Calculated properties

monoclinic Ir9Ag2Cu (space group Pm, monoclinic) was studied in PBEsol, where its density of electronic states g(E) within roughly 0.4 eV on either side of the Fermi level equals 0.995 states/eV per atom. Within PBE, a neutral tungsten vacancy in orthorhombic TaWN2 (space group Imm2, orthorhombic) (32-atom cell) is found to have a density of electronic states g(E) within roughly 0.4 eV on either side of the Fermi level of 0.231 states/eV per atom. Within MS2, a neutral ruthenium vacancy in rhombohedral RuCuAl4 (space group R-3m, rhombohedral) (24-atom cell) is found to have a density of electronic states g(E) within roughly 0.4 eV on either side of the Fermi level of 0.385 states/eV per atom. Within PW91, a copper-for-cobalt substitution in tetragonal FeCoB2 (space group I-4m2, tetragonal) (25% Cu) is found to have a density of electronic states g(E) within roughly 0.4 eV on either side of the Fermi level of 0.552 states/eV per atom, a spin polarisation near the Fermi level of -36.07 %, a net spin magnetization integrated over the cell of 4.334 μ_B and a maximum local spin moment of 1.148 μ_B. A lead-for-tin substitution in D019 Ni3Sn (1 in 6) was studied in PBEsol, where its density of electronic states g(E) within roughly 0.4 eV on either side of the Fermi level equals 0.761 states/eV per atom. Si6CGe5 (space group P3m1) was studied in LDA, where its density of electronic states g(E) within roughly 0.4 eV on either side of the Fermi level equals 0.080 states/eV per atom. Within PBE, TiAl3 (space group C2/m) is found to have a density of electronic states g(E) within roughly 0.4 eV on either side of the Fermi level of 0.596 states/eV per atom. TaNbN2 (space group P-6m2) was studied in rev-vdW-DF2, where its density of electronic states g(E) within roughly 0.4 eV on either side of the Fermi level equals 0.088 states/eV per atom. A neutral aluminum vacancy (next to 8 Al, 1 Nb and 3 Ti) in monoclinic TiNbAl6 (space group C2/m, monoclinic) (24-atom cell) was studied in r²SCAN+rVV10, where its density of electronic states g(E) within roughly 0.4 eV on either side of the Fermi level equals 0.447 states/eV per atom. Within revTPSS, a neutral native scandium interstitial in hexagonal ScTe (space group P63/mmc, hexagonal) (32-atom cell) is found to have a density of electronic states g(E) within roughly 0.4 eV on either side of the Fermi level of 0.720 states/eV per atom. Within PBE, trigonal Sn2Si3Ge4C (space group P3m1, trigonal) is found to have a density of electronic states g(E) within roughly 0.4 eV on either side of the Fermi level of 0.205 states/eV per atom. Within PBE, WCrTe4 (space group P-6m2) is found to have a density of electronic states g(E) within roughly 0.4 eV on either side of the Fermi level of 0.325 states/eV per atom and a maximum local spin moment of 0.000 μ_B. Hg substituting for Al (site 1 of 4) in Ti2NbAl9 (space group C2/m) (1 in 18) was studied in PBE (remark: doubtful: it relaxed to a cell whose proportions differ from the given one's by over 8%), where its density of electronic states g(E) within roughly 0.4 eV on either side of the Fermi level equals 0.426 states/eV per atom. tetragonal IrPdGe (space group P4/nmm, tetragonal) was studied in LDA, where its density of electronic states g(E) within roughly 0.4 eV on either side of the Fermi level equals 0.687 states/eV per atom. An indium-for-zinc substitution in rhombohedral CuZn (space group R-3m, rhombohedral) (1 in 16) was studied in PBEsol+D3(BJ), where its density of electronic states g(E) within roughly 0.4 eV on either side of the Fermi level equals 0.263 states/eV per atom. Within PBEsol, β-Co is found to have a density of electronic states g(E) within roughly 0.4 eV on either side of the Fermi level of 1.148 states/eV per atom, a spin polarisation near the Fermi level of -60.63 %, a maximum local spin moment of 1.622 μ_B, a direction-averaged ω_p of 7.522 eV and a direction-averaged resistivity scaling figure of merit (ρ_0λ) of 4.453 10⁻¹⁶ Ω m². Experimentally, Co (P63/mmc) has a plasma energy of 3.97 eV (Drude fit by eye to infrared optical constants) and a product of resistivity and mean free path of 12.2 10⁻¹⁶ Ω m² (film, by Fuchs' model, Fuchs-Sondheimer fit of resistivity against thickness). Experimentally, Co (cubic close-packed (fcc), nanocrystalline, Fm-3m) has an ordered moment of 1.8 μB (film, 21.6 nm, for Co, 300 K, SQUID magnetometry). A neutral silicon-on-vanadium antisite defect in tetragonal ScVSi2S2 (space group P4mm, tetragonal) (24-atom cell) was studied in revPBE, where its density of electronic states g(E) within roughly 0.4 eV on either side of the Fermi level equals 0.313 states/eV per atom. hexagonal YMn6Sn3SiGe2 (space group P-6m2, hexagonal) was studied in PBE, where its density of electronic states g(E) within roughly 0.4 eV on either side of the Fermi level equals 0.546 states/eV per atom, its spin polarisation near the Fermi level equals -7.00 %, its maximum local spin moment equals 2.168 μ_B and its energy relative to the composition-weighted average of YMn6Sn4Ge2 and YMn6Si4Ge2 in their P6/mmm forms equals 35.56 meV/atom. Within PBE, a germanium-for-gallium substitution (next to 8 Ga, 3 W and 1 Zr) in monoclinic ZrWGa6 (space group C2/m, monoclinic) (16.7% Ge) is found to have a density of electronic states g(E) within roughly 0.4 eV on either side of the Fermi level of 0.441 states/eV per atom. An aluminum-for-indium substitution in cubic InSn (space group Pm-3m, cubic) (1 in 16) was studied in r2SCAN (remark: doubtful), where its density of electronic states g(E) within roughly 0.4 eV on either side of the Fermi level equals 0.444 states/eV per atom. Within PBE, MnP-type PdGe is found to have a density of electronic states g(E) within roughly 0.4 eV on either side of the Fermi level of 0.268 states/eV per atom. Within rev-vdW-DF2, NbWMo2Se8 (space group P-6m2) is found to have a density of electronic states g(E) within roughly 0.4 eV on either side of the Fermi level of 0.252 states/eV per atom. monoclinic SnSi4C3Ge2 (space group Cm, monoclinic) was studied in PBE, where its density of electronic states g(E) within roughly 0.4 eV on either side of the Fermi level equals 0.168 states/eV per atom. A neutral antimony vacancy in tetragonal Pd2InSb (space group P4/mmm, tetragonal) (32-atom cell) was studied in PBE, where its density of electronic states g(E) within roughly 0.4 eV on either side of the Fermi level equals 0.399 states/eV per atom.